DFT results

Within r2SCAN meta-GGA, orthorhombic Ti₃O₂ in Amm2 is found to have a volume of 12 Å³/atom.
orthorhombic FeCo₂B in Pnma was studied in DFT (PBE), where its density equals 8.02 g/cm³, its cohesive energy equals 5.52 eV/atom and its states at Fermi level equals 1.02 per eV per atom.
BaCd2As2 in I4/mmm was studied in r2SCAN meta-GGA, where its energy of formation equals -0.7 eV/atom.
monoclinic CrNbVO₆ in Pc was studied in HSE06 hybrid DFT, where its computed band gap equals 2.6 eV.
Within an optimally tuned hybrid (PBE-based), minrecordite (CaZn(CO₃)₂) is found to have a tuned share of exact exchange at short range of 34.1 % and a spread of the Wannier function that it's tuned on of 2.06 Å².
Within r2SCAN meta-GGA, LuCo2Si2 in I4/mmm is found to have a shear modulus of 111 GPa and a Young's modulus of 272 GPa.
CoPd2Hg in I4/mmm was studied in DFT (PBEsol), where its largest atomic moment equals 1.93 μB, its magnetisation equals 0.44 T, its size of the spin polarisation at Fermi level equals 75 % and its lead of parallel spins over the best other order equals 44 meV per magnetic atom.
Within r2SCAN meta-GGA, CaLuRh3Si in R3m (no spin) is found to have a volume of 17 Å³/atom.
Within r2SCAN meta-GGA, monoclinic K₂CoS₃ in C2/m is found to have a density of 2.41 g/cm³, an energy above competing phases of 73 meV/atom and a cohesive energy of 3.41 eV/atom.
Within HSE06 hybrid DFT, orthorhombic BaAu₂SnS₄ in C222₁ is found to have a computed least direct gap of 1.82 eV.
LaMn2Ge2 in I4/mmm was studied in r2SCAN+rVV10, where its largest atomic moment equals 3.67 μB, its magnetisation equals 0.00 T, its size of the spin polarisation at Fermi level equals 0.0 % and its lead of parallel spins over the best other order equals -108 meV per magnetic atom. In experiments on it, the ordered moment is 3.13 μB (ThCr2Si2-type tetragonal, for Mn, 28 K, powder neutron diffraction) and the saturation moment per atom is 0.6 μB (ThCr2Si2 type, powder, 4.2 K, at 20 kOe, Faraday method).
Within r2SCAN+U, tetragonal Ni₂(PO₄)F in I4₁/amd is found to have a density of 4.36 g/cm³.
Within r2SCAN meta-GGA, hexagonal Ba₄Zn₃Ga₅ in P6̄m2 is found to have a density of 5.28 g/cm³, an energy above competing phases of 31 meV/atom, a cohesive energy of 2.66 eV/atom and a states at Fermi level of 0.56 per eV per atom.
hexagonal ErAuIn in P6̄2m was studied in r2SCAN meta-GGA, where its density of Er d states at the Fermi level equals 0.42 per eV per Er atom.
Within r2SCAN meta-GGA, rhombohedral KFe₂AsO₅ in R3 (remark: the magnetic order is undecided) is found to have a net moment of 0.0 μB/atom.
cubic ZrCu₄Cd in F4̄3m was studied in r2SCAN meta-GGA, where its net moment equals 0.0 μB/atom.
Within r2SCAN meta-GGA, cubic MnRhBe₂ in Fm3̄m is found to have an energy of formation of -0.5 eV/atom.
tetragonal CuAl₂PN₄ in I4̄ was studied in r2SCAN meta-GGA, where its density equals 4.28 g/cm³, its energy above competing phases equals 16 meV/atom and its cohesive energy equals 5.14 eV/atom.
Within r2SCAN+rVV10, orthorhombic Cs₂Sn₂IBr₅ in Pmc2₁ is found to have an energy of formation of -1.3 eV/atom.
hexagonal SrSb in P6̄m2 was studied in the RPA on formation and cohesion (on PBEsol's orbitals), where its formation energy by the RPA equals -1.07 eV per atom and its cohesive energy by the RPA equals 3.17 eV per atom.
Within r2SCAN meta-GGA, tetragonal ScB₄ in P4/mbm is found to have a net moment of 0.0 μB/atom.
Within r2SCAN+rVV10, monoclinic FeTh₄I₄ in C2/m is found to have a density of 7.74 g/cm³, an energy above competing phases of 190 meV/atom and a cohesive energy of 4.67 eV/atom.
orthorhombic Ta₃O₇F in Cmm2 was studied in r2SCAN meta-GGA, where its volume equals 12 Å³/atom.
rhombohedral SrCa₂Mn₆P₆ in R3̄ was studied in r2SCAN+rVV10, where its energy of formation equals -1.0 eV/atom.
Within r2SCAN+rVV10, rhombohedral LiCdI₃ in R3m is found to have a volume of 34 Å³/atom.
tetragonal Ag₂LaAlS₄ in I4̄2m was studied in r2SCAN meta-GGA, where its volume equals 22 Å³/atom.
UGaAl in P6/mmm was studied in r2SCAN meta-GGA, where its density equals 8.71 g/cm³, its energy above competing phases equals 75 meV/atom, its cohesive energy equals 4.23 eV/atom and its states at Fermi level equals 0.80 per eV per atom.
Within r2SCAN meta-GGA, cubic ScPtHg in F4̄3m is found to have a net moment of 0.0 μB/atom.
triclinic MnCrO₃ in P1̄ was studied in r2SCAN+U, where its net moment equals 0.0 μB/atom.
Within r2SCAN meta-GGA, BaZn2Sb2 in Pnma is found to have a density of 6.09 g/cm³, an energy above competing phases of -65 meV/atom and a cohesive energy of 2.69 eV/atom.
orthorhombic RbCoOBr₂ in Pbcm was studied in r2SCAN+rVV10, where its net moment equals 0.0 μB/atom.
Within r2SCAN+rVV10, rhombohedral MgIn₂Po₄ in R3̄m is found to have a density of 6.99 g/cm³, an energy above competing phases of 25 meV/atom, a cohesive energy of 2.80 eV/atom and a states at Fermi level of 0.03 per eV per atom.